Compound	Symmetry	Functional	Remark	Result	experimental value
orthorhombic Ga₃MnZr₄	Pmm2, orthorhombic	r2SCAN	-	elastic constant (C11) 145 GPa; elastic constant (C12) 103 GPa; elastic constant (C13) 64.3 GPa; elastic constant (C22) 181 GPa; elastic constant (C23) 54.0 GPa; elastic constant (C33) 235 GPa	-
hexagonal HSTb	P6̄m2, hexagonal	r2SCAN	-	electron mass (in the ab plane) 0.25 m_e; electron mass (along c) 0.52 m_e	-
La3IrZn3	C2/m	r2SCAN	-	nearest neighbours (Ir–Zn) 2.61 Å; nearest neighbours (Zn–Zn) 2.65 Å; nearest neighbours (La–Ir) 2.90 Å; nearest neighbours (La–Zn) 3.13 Å	-
orthorhombic Au₃Bi₂In	Cmcm, orthorhombic	r2SCAN+rVV10	-	shear modulus 20.0 GPa; Young's modulus 55.8 GPa; Poisson ratio 0.40; density 12.9 g/cm³; hydrostatic bulk modulus 87.7 GPa; universal anisotropy index 1.7	-
Zr4Ru3Rh	Pmmm	r2SCAN	-	permittivity at 633 nm (ε1) 1.4; permittivity at 633 nm (ε2) 18	-
orthorhombic Cu₂S₂SeSi	Imm2, orthorhombic	r2SCAN	-	gap slope with pressure 18.6 meV/GPa; calculated gap slope with log volume -1.52 eV; calculated least direct gap slope with log volume -1.43 eV; hydrostatic bulk modulus 81.9 GPa	-
orthorhombic Al₆PdRh₅	Immm, orthorhombic	r2SCAN	-	interband ε2 (3 eV) 8.9; interband ε2 (5 eV) 5.1	-
KZnScCl6	P-31c	r2SCAN+rVV10	-	quadrupole coupling size (Zn) 0.675 MHz; highest NQR line (Zn) 0.202 MHz; field gradient Vzz (Sc) 0.119 ×10²¹ V/m²; field gradient's asymmetry (Sc) 0.00; quadrupole coupling size (Sc) 0.636 MHz; highest NQR line (Sc) 0.136 MHz	-
PON9	P21/c	r2SCAN+rVV10	-	electron effective mass 4.70 m_e	-
triclinic C₆H₃KN₈O₉	P1̄, triclinic	r2SCAN+rVV10 shifted to the HSE06 gap	-	refractive index at 589 nm (at 37° from b) 1.64; refractive index at 589 nm (at 45° from c) 2.04; refractive index at 589 nm (at 49° from a) 2.18	-
orthorhombic AuSrTbTe₃	Cmcm, orthorhombic	r2SCAN+rVV10	4f levels left out	calculated least direct gap 1.03 eV; calculated band gap with spin-orbit coupling 0.68 eV; calculated least direct gap with spin-orbit coupling 0.84 eV	-
tetragonal potassium tetrafluorocuprate(II)	I4/mmm, tetragonal	r2SCAN+U	-	volume 15.4 Å³/atom	volume = 15.64 Å³/atom (diffraction)
tetragonal CrIr₂Si	I4/mmm, tetragonal	r2SCAN	-	nearest neighbours (Ir–Cr) 2.62 Å; nearest neighbours (Ir–Si) 2.62 Å	-
MgAg5	R32	r2SCAN	-	resistivity times mean free path along worst axis 10.5 ×10⁻¹⁶ Ω m²	-
cubic GaPt₇	Fm3̄m, cubic	r2SCAN	-	calculated band gap 0.00 eV	-
trigonal CaCl₆InTl	P3̄1c, trigonal	r2SCAN+rVV10 shifted to the HSE06 gap	-	refractive index at 589 nm (across c) 1.82; refractive index at 589 nm (along c) 1.81	-